{"formula": "tetragonal CdIBr", "sg": "P4/nmm, #129", "xc": "PBE", "density of states within about 0.2 eV of the Fermi level [states/eV per atom]": 0.134}
{"formula": "tetragonal SrSnO2S", "sg": "P4/mmm, #123", "xc": "SevenNet-0 (machine-learned potential)", "bulk modulus [GPa]": 105}
{"formula": "orthorhombic NbNH", "sg": "Pmn2_1, #31", "xc": "LDA", "volume [Å³ per atom]": 9.1}
{"formula": "Bi3SbS6", "case": "2D sheet", "xc": "PBEsol", "mean distance to the nearest neighbour [Å]": 2.707, "height between the outermost atoms [Å]": 6.575, "lattice constant a [Å]": 3.953, "lattice constant b [Å]": 6.870, "mean distance from the S site to its first shell of neighbours [Å]": 2.818}
{"formula": "alpha-silicon nitride", "sg": "P31c, #159", "case": "(11-20) in-plane biaxial strain of -1.5%", "xc": "PET-OMAD-S (machine-learned potential)", "energy relative to the unstrained cell [meV/atom]": 6.688, "mean in-plane stress, positive in tension [GPa]": -6.808}
{"formula": "WC-type niobium nitride", "sg": "P-6m2, #187", "xc": "PBEsol", "lattice constant a [Å]": 2.934, "lattice constant c [Å]": 2.856, "density [g/cm³]": 8.339, "mean distance to the nearest neighbour [Å]": 2.215, "shortest distance from Nb to its first shell of neighbours [Å]": 2.215, "longest distance from Nb to its first shell of neighbours [Å]": 2.215, "observed": "a = 2.95, c = 2.772 Å (WC type, N-deficient, NbN0.80-NbN0.90); NbN (δ, cubic, B1 (rock-salt), Fm-3m): density 8.47 g/cm³ (calculated from X-ray lattice constants)"}
{"formula": "Hg2SSe", "sg": "P3m1", "case": "+2% biaxial strain in the (0001) plane", "xc": "SevenNet-0 (machine-learned potential)", "volume [Å³ per atom]": 29.5}
{"formula": "triclinic B4N2AsP", "sg": "P1, #1", "case": "uniaxial strain ε = -1% along [001]", "xc": "r2SCAN+rVV10", "density of states within about 0.2 eV of the Fermi level [states/eV per atom]": 0.113}
{"formula": "tetragonal HfMoO5", "sg": "I4mm, #107", "case": "P = 5 GPa", "xc": "PET-OMat-S (machine-learned potential)", "volume [Å³ per atom]": 18.6}
{"formula": "cubic hafnium diselenide", "sg": "Pa-3, #205", "xc": "optB88-vdW", "energy of formation [eV per atom]": -1.12}
{"formula": "Sc2SnHfO6", "sg": "R-3", "case": "at 3 GPa", "xc": "PBE", "mean electron mass [electron masses]": 0.94}
{"formula": "FeAu2Ni", "sg": "P4/mmm", "xc": "r²SCAN", "remark": "not the ground state", "density of states within about 0.2 eV of the Fermi level [states/eV per atom]": 0.864, "spin polarisation near the Fermi level [%]": -70.84, "largest spin moment on one atom [μB]": 3.268}
{"formula": "monoclinic In2GaAl3N6", "sg": "Cm, #8", "xc": "PBEsol", "calculated smallest direct gap [eV]": 1.657}
{"formula": "rhombohedral magnesium germanium nitride", "sg": "R3m, #160", "xc": "PBEsol", "remark": "without LO-TO splitting", "top optical phonon [cm⁻¹]": 821}
{"formula": "monoclinic ordered Al0.5Ga1.5O3", "sg": "Cm, #8", "case": "uniaxial strain ε = +2% along [001]", "xc": "GFN1-xTB (tight binding)", "volume [Å³ per atom]": 11.2}
{"formula": "monoclinic Ta3NbCN3", "sg": "Cm, #8", "case": "P = 6 GPa", "xc": "PBE", "density of states within about 0.2 eV of the Fermi level [states/eV per atom]": 0.318}
{"formula": "trigonal In4TeSeS2", "sg": "P3m1, #156", "xc": "GW (G₀W₀@PBE)", "calculated band gap [eV]": 0.78}
{"formula": "BaBiO2Br", "sg": "I4mm", "case": "+2% uniaxial strain along [110]", "xc": "PET-OMAD-S (machine-learned potential)", "energy relative to the unstrained cell [meV/atom]": 2.700, "uniaxial stress, positive in tension [GPa]": 1.930}
{"formula": "hexagonal close-packed calcium", "case": "starting from the Cmcm structure", "xc": "PET-OMat-S (machine-learned potential)", "volume [Å³ per atom]": 42.4, "observed": "Ca (Fm-3m): volume 43.93 Å³/atom (298 K, diffraction)"}
{"formula": "ilmenite (TiFeO3)", "xc": "revTPSS", "remark": "doubtful: it includes the strain energy of another functional's geometry", "energy of formation [eV per atom]": -2.21, "observed": "formation enthalpy -1236.6 kJ/mol (ilmenite, 298.15 K)"}
{"formula": "ordered MoS0.5Se1.5", "case": "2D sheet, uniaxially strained by +4% along a shortest lattice vector, transverse dimensions unchanged", "xc": "SevenNet-0 (machine-learned potential)", "remark": "without LO-TO splitting", "top optical phonon [cm⁻¹]": 377}
{"formula": "Bi2Te3", "sg": "R-3m", "case": "+1.2% biaxial strain in the (0001) plane", "xc": "PBE+D3(BJ)", "remark": "without LO-TO splitting", "top optical phonon [cm⁻¹]": 137, "observed": "unstrained Bi2Te3 (R-3m): highest zone-centre phonon 134 cm⁻¹ (single crystal, 298 K, A1g Raman mode, bulk, Raman spectroscopy)"}
{"formula": "L12 PdCu3", "case": "lattice parameters set to AuCu3 values", "xc": "PBE", "density of states within about 0.2 eV of the Fermi level [states/eV per atom]": 0.366}
{"formula": "rhombohedral Sc2CaTiO6", "sg": "R3, #146", "xc": "SevenNet-l3i5 (machine-learned potential)", "remark": "without LO-TO splitting", "top optical phonon [cm⁻¹]": 648}